Compound; Symmetry; Case; Method; Remark; Result; measured
Cd2Sn2AsBiSb2; C2; -; HSE12s; -; volume 33.8 Å³/atom; -
tau-manganese aluminum; -; uniaxial strain ε = -1% along [100]; DFT (PBEsol); without LO-TO splitting; top optical phonon 344 cm-1; -
Be2ZnSe3; Cc; -; MACE-MPA-0 (machine-learned potential); -; volume 19.5 Å³/atom; -
YAl2S3; P-3m1; -; HSE06 hybrid DFT; -; bulk modulus 86 GPa; -
hcp zinc; -; unrelaxed symmetry: Cmcm; optB88-vdW; -; "density of states within about 0.2 eV of the Fermi level 0.188 states/eV per atom; mean Fermi velocity 14.31 10⁵ m/s; Drude plasma energy (mean over directions) 9.208 eV; Drude plasma energy (in the basal plane) 8.665 eV; Drude plasma energy (along c) 10.21 eV; resistivity times mean free path, ρλ (mean over directions) 9.125 10⁻¹⁶ Ω m²"; plasma energy 10 eV
CaAl2Ge2O8; P-3; -; DFT (PBEsol); -; "long-wavelength refractive index (mean over directions) 1.702; birefringence (extraordinary less ordinary index) 0.000"; CaAl2Ge2O8 (phase not stated): refractive index 1.641 (at 589 nm, least principal value)
IrPdGe4; P4/mmm; -; DFT (PBEsol); without LO-TO splitting; top optical phonon 222 cm-1; -
NaRbBi2O4; C2; -; M06-HF; -; theoretical smallest direct gap 9.131 eV; -
Ni2PtMn; P4/mmm; fixed Ni2PtPd cell; MACE-MPA-0 (machine-learned potential); -; lowest optical phonon at the zone centre (negative if imaginary) 131.4 cm⁻¹; -
ZnCrF6; R-3; uniaxial strain ε = +2.4% along [0001]; HISS; without LO-TO splitting; top optical phonon 689 cm-1; -
calcite (calcium carbonate); -; P = 5 GPa; r2SCAN meta-GGA; -; change in volume -5.435 %; -
Ti4Ni4In2BiSb; I-4; -; WC; doubtful; mean electron mass 0.76 m_e; -
CrFeCoSi; F-43m; -; OFR2; doubtful; net moment 0.74 μB/atom; CrFeCoSi (alloy, Fm-3m): saturation moment per atom 0.705 μB (saturation magnetization)
RbY2TlSe4; P-6m2; -; SCAN+rVV10; -; theoretical smallest direct gap 2.927 eV; -
ordered Cs2AuSb0.5P0.5; Amm2; -; DFT (PBEsol); doubtful; static permittivity 14.5; -
AgIn2Ga; Cm; -; PET-OMAD-S (machine-learned potential); -; volume 21.1 Å³/atom; -